Calculated properties

GaSn (I-4m2), (100) surface, 16.6 Å film / PET-OMat-S (machine-learned potential) / surface energy per unit area: 0.30 J/m2
(11-20)-oriented 2H-GaAs surface, 10.1-Å-thick slab / DFT (r2SCAN) (remark: doubtful: it includes the strain energy of another functional's geometry) / surface energy per unit area: 0.62 J/m2 [observed: GaAs (F-43m): surface energy 0.87 J/m² ((110) face, fracture energy, fracture experiments)]
Mn1 O8 Ti3 (P63mc, #186) / HSE03 / calculated max. energy gap near EF: 3.145 eV / calculated energy gap between occupied and unoccupied states: 3.145 eV / max. atomic spin moment ms: 3.075 μ_B
ordered MoS1.5Se0.5 (P-3m1, #164), chlorine-on-sulfur substitution (site 1 of 3), substitution level 1/18 / DFT (PBE) (remark: doubtful: it includes the strain energy of another functional's geometry) / energy of substitution: 1.09 eV
ordered Ga0.8Al0.2P (I-4m2, #119) / PET-MAD-S 1.6 (machine-learned potential) / stiffness matrix element C44: 63.34 GPa / Poisson's ratio from the Hill-averaged bulk and shear moduli: 0.243 / Vickers hardness (empirical model): 7.355 GPa / longitudinal sound speed in the polycrystalline material: 6.166 km/s / polycrystalline transverse sound velocity: 3.594 km/s / Debye temperature from elastic constants: 435.1 K
(010)-oriented Hf1 O4 W1 surface (Cmmm, #65), 10.4-Å-thick slab / WC / average DOS within approximately ±0.2 eV of the Fermi level: 0.626 states/eV per atom
As3 Hg2 I1 (C2/c, #15) / hybrid DFT (HSE06) / calculated VBM–CBM gap: 1.26 eV
ordered InAs0.75P0.25 (P-43m, #215) / DFT (LDA) / E_f: -0.21 eV/atom
S2 Se2 Sn1 Ti1 (P2/m, #10) / PET-OMAD-S (machine-learned potential) (remark: doubtful: it includes the strain energy of another functional's geometry) / E_f: -0.76 eV/atom
Ag1 Ru1 (R-3m, #166) / DFT (PBEsol) / average volume per atom: 14.8 Å³ per atom
(110)-oriented Mg1 Ni1 surface (Pm-3m, #221), 6.4-Å-thick slab / DFT (PBEsol) / E_vac − EF: 4.18 eV
In5Al3AsPSb6 (Pm) / PET-OMat-S (machine-learned potential) / Hill-averaged shear modulus GH: 23.00 GPa / isotropic Young's modulus in the Voigt–Reuss–Hill (VRH) scheme: 58.74 GPa / maximum phonon frequency at Γ (simulation cell): 351.9 cm-1 / mixing enthalpy with respect to Pm In5Al3As2Sb6 and Pm In5Al3P2Sb6: 1.302 meV/atom / Poisson's ratio from the Hill-averaged bulk and shear moduli: 0.277 / Vickers hardness (empirical model): 3.472 GPa
Ruddlesden–Popper Ba3Zr2O7, neutral vacant oxygen site (site 2 of 3), 24-atom simulation cell / DFT (r2SCAN) / max. atomic spin moment ms: 0.000 μ_B
Ge1 N4 Si2 (Pm, #6), iron-on-silicon substitution (site 1 of 4), substitution level 1/8 / DFT (PBEsol) / unit-cell edge length a: 7.781 Å / b: 2.986 Å / unit-cell parameter c: 7.861 Å / average distance from the dopant site to its 4 nearest neighbors: 1.831 Å / lattice volume change on a per-atom basis: 1.641 %
A15 Nb3Sn (Pm-3n, #223), zirconium-on-niobium substitution, 16.7% Zr doping / DFT (r2SCAN) (remark: doubtful: the average over energy may be far from the value at the Fermi level itself, and can even change the other way) / average DOS within approximately ±0.4 eV of the Fermi level: 1.152 states/eV per atom
As1 In1, (110) surface slab, t ≈ 13 Å, outermost As atoms replaced with Sb / HSE06@PBE / valence band maximum below the vacuum level: 4.83 eV
As1 O4 Sb1 (P21/m, #11), nanosheet, 1-layer / PBEsol+D3(BJ) / valence band maximum below the vacuum level: 6.49 eV
Br2 Cl1 Cs2 I3 Sn1 (Fmm2, #42) / DFT (PBE) / crystal density: 4.033 g cm⁻³ / mean NN distance: 3.019 Å / unit-cell edge length a: 11.54 Å / b: 11.71 Å / unit-cell parameter c: 11.71 Å / mean Cl NN distance: 2.493 Å
Sc2VN3, (10-10) film, about 8 Å thick ({211} on the underlying cubic axes) / DFT (PBE) / average DOS within approximately ±0.2 eV of the Fermi level: 0.460 states/eV per atom
GeSb2Se2Te2, neutral Se vacancy (next to 3 Sb) in a sheet, 28-atom cell, from the pure elements / LAK (remark: doubtful: it includes the strain energy of another functional's geometry) / formation energy: 1.45 eV
LaYP2O8 (I-4m2) / DFT (PBEsol) / bulk modulus B: 133 GPa
Ga3 In2 N6 Sc1 (Pm, #6) / DFT (PBEsol) / CBM effective mass: 0.26 m_e
ordered Cd0.2Zn0.8Se (Cm, #8) / DFT (LDA) / directionally averaged hole effective mass (harmonic mean): 0.247 m_e
Mo1 O2 S2 W1 (P-6m2, #187), neutral vacant tungsten site, 24-atom simulation cell / PBE+D3(BJ) / average DOS within approximately ±0.4 eV of the Fermi level: 0.339 states/eV per atom
(010)-oriented ordered AlAs0.75Sb0.25 surface (Cm, #8), 10.3-Å-thick slab / DFT (LDA) / valence band maximum below the vacuum level: 5.26 eV
Nb1 S2 Se2 W1, nanosheet / DFT (PBE) / E_vac − EF: 5.85 eV
Al4As3F3 (Cm), (010) surface, 4.0 Å film / DFT (PBE) / mean NN distance: 2.038 Å / z_max − z_min of the slab's atomic positions: 3.020 Å / shortest interatomic distance: 1.693 Å
MnVSi2 (P21) / DFT (PBEsol) / average volume per atom: 12.1 Å³ per atom
(010)-oriented Nb1 O5 Ta1 surface (Cm, #8), 9.6-Å-thick slab / DFT (r2SCAN) / conduction band minimum below the vacuum level: 4.03 eV
Al1 Ga2 In1 N6 Sc2 (C2, #5) / SevenNet-l3i5 (machine-learned potential) / Hill-averaged shear modulus GH: 85.70 GPa / isotropic Young's modulus in the Voigt–Reuss–Hill (VRH) scheme: 222.3 GPa / maximum phonon frequency at Γ (simulation cell): 651.4 cm-1 / mixing enthalpy with respect to C2/m Sc2AlIn3N6 and C2/m Sc2AlGa3N6: 15.88 meV/atom / Poisson's ratio from the Hill-averaged bulk and shear moduli: 0.297 / longitudinal sound speed in the polycrystalline material: 7.128 km/s
Se1 Te1 W1, niobium-on-tungsten substitution in a sheet, 25% Nb doping / DFT (r2SCAN) (remark: doubtful) / E_vac − EF: 4.90 eV
Cd1 Sr1 (Pm-3m, #221) / PET-OMAD-S (machine-learned potential) / average volume per atom: 31.2 Å³ per atom [observed: volume 32.07 Å³/atom (diffraction)]